{"compound": "InNaO", "space_group": "P4/mmm", "system": "-1.5% biaxial strain in the (001) plane", "method": "CHGNet 0.3.0 (machine-learned potential)", "atomic volume [Å3/atom]": 17.1}
{"compound": "2H-AlN", "method": "PBEsol", "atomic volume [Å3/atom]": 10.5, "experiment": "volume = 10.43 Å³/atom (diffraction)"}
{"compound": "39R-SiC", "space_group": "R3m, no. 160", "system": "(0001)-plane biaxial strain: +1.5%", "method": "PBEsol", "strain along the (0001) plane normal [%]": -0.307}
{"compound": "Nb2 O8 Ru1 Ti1", "space_group": "P2/m, no. 10", "method": "PBE", "net magnetization [μB per atom]": 0.04}
{"compound": "Os4CdB4Pb", "space_group": "Cmmm", "system": "on the lattice of Fe4CdB4Pb", "method": "PBE", "mean NN distance [Å]": 2.155, "average distance from the Os site to its 6 nearest neighbors [Å]": 2.241}
{"compound": "GeTi2O6", "space_group": "C2", "method": "SevenNet-l3i5 (machine-learned potential)", "ΔHf [eV per atom]": -2.55}
{"compound": "Hf1 N2 Zr1", "space_group": "P4/mmm, no. 123", "method": "MS2", "N(E) within ~0.2 eV of EF [states/eV per atom]": 0.298, "avg. Fermi velocity vF [10⁵ m/s]": 10.51}
{"compound": "SrBaZr2O6", "space_group": "P4/mmm", "system": "+1.5% uniaxial strain along [100]", "method": "PET-OMAD-S+D3(BJ) (machine-learned potential)", "strain energy [meV atom⁻¹]": 2.849, "σ_uniaxial (tensile > 0) [GPa]": 4.234}
{"compound": "S8 V1 W3", "space_group": "Pmm2, no. 25", "system": "+3.6% [001]/[100] shear strain", "method": "PBE", "N(E) within ~0.4 eV of EF [states/eV per atom]": 0.235}
{"compound": "SnSi4C5", "space_group": "P3m1", "method": "GFN1-xTB (tight binding)", "directionally averaged hole effective mass (harmonic mean) [m_0]": 1.133, "Hill shear modulus [GPa]": 121.8, "Young's modulus E in the Hill approximation [GPa]": 303.5, "C11 [GPa]": 399.1, "C12 [GPa]": 123.8}
{"compound": "chalcopyrite CdGeAs2", "method": "MACE-MPA-0 (machine-learned potential)", "remark": "without LO-TO splitting", "top zone-centre optical mode [1/cm]": 232, "experiment": "highest zone-centre phonon = 273.7 cm⁻¹ (room-temperature micro-Raman)"}
{"compound": "Al3 As1 N1 P1", "space_group": "P3m1, no. 156", "method": "PBE", "remark": "doubtful", "C44 [GPa]": 39.35, "isotropic Poisson ratio (VRH)": 0.329, "empirical Vickers hardness estimate [GPa]": 5.199, "speed of sound (longitudinal, polycrystalline) [km/s]": 6.612, "shear sound speed (polycrystalline) [km/s]": 3.337, "ΘD (elastic) [K]": 425.2}
{"compound": "Ge1 Pb1", "space_group": "F-43m, no. 216", "system": "under an applied pressure of 4 GPa", "method": "PBEsol", "atomic volume [Å3/atom]": 29.3}
{"compound": "Mo1 Pt1 S2 Te2", "space_group": "P3m1, no. 156", "method": "LDA", "remark": "doubtful: it includes the strain energy of another functional's geometry", "ΔHf [eV per atom]": -0.24}
{"compound": "cubic InN", "method": "LAK", "total energy per atom referenced to the wurtzite (B4) structure [meV atom⁻¹]": 15.27}
{"compound": "Au1 Mn1 S2", "space_group": "R-3m, no. 166", "method": "r²SCAN", "net magnetization [μB per atom]": 0.00}